Simulation summary

| Compound | Symmetry | System | Method | Remark | Theoretical energy band gap [eV] | measured |
|---|---|---|---|---|---|---|
| ZrSSe | P3m1 | freestanding sheet, 3-layer | HSE06@PBE | - | 1.3 | ZrSSe (P-3m1): band gap 1.46 eV (single crystal, n-type, approximate) |
| Bi₃SbS₆ | - | freestanding sheet | HSE06@PBE | - | 1.8 | - |
| Al₂Cu | Immm | (001) facet, thickness t = 4.1 Å | RPBE | - | 0.0 | bulk Al2Cu (Al2Cu type, I4/mcm): band gap 0 eV (a metal, no gap) |
| Ruddlesden-Popper barium orthoplumbate | - | - | HSE06@PBE | - | 2.2 | band gap 1.7 eV (tetragonal, powder) |
| RbLaCl₄ | R3̄m | (112̄0) facet, thickness t = 7.6 Å | PBE0@PBE | doubtful | 8.4 | - |
| BaAg2SnS4 | I222 | (001) surface, 12.5 Å film | HSE06@PBE | - | 1.9 | bulk BaAg2SnS4 (I222): band gap 1.77 eV (powder, UV-Vis-NIR diffuse reflectance) |
| SnPtSe₃S | - | freestanding sheet | r²SCAN | - | 1.1 | - |
| CsRbO₆Cl₂ | R3m | - | GW (G0W0@PBEsol) | - | 8.4 | - |
| CsNC | Amm2 | (010) surface, 8.6 Å film | HSE | - | 6.0 | - |
| rock salt calcium telluride | Fm3̄m | (001) facet, thickness t = 12.6 Å | PBEsol+D3(BJ) | - | 1.6 | bulk CaTe (Fm-3m): optical gap 4.1 eV |
| zinc blende gallium nitride | F4̄3m | - | rSCAN | - | 2.2 | band gap 3.23 eV (cubic, 300 K) |
| bismuth telluride | R3̄m | freestanding sheet, number of layers: 1 | PBE+D4 | - | 1.0 | Bi2Te3 (rhombohedral tetradymite, R-3m): band gap 0.14 eV (film, 10 layers, 300 K, ARPES) |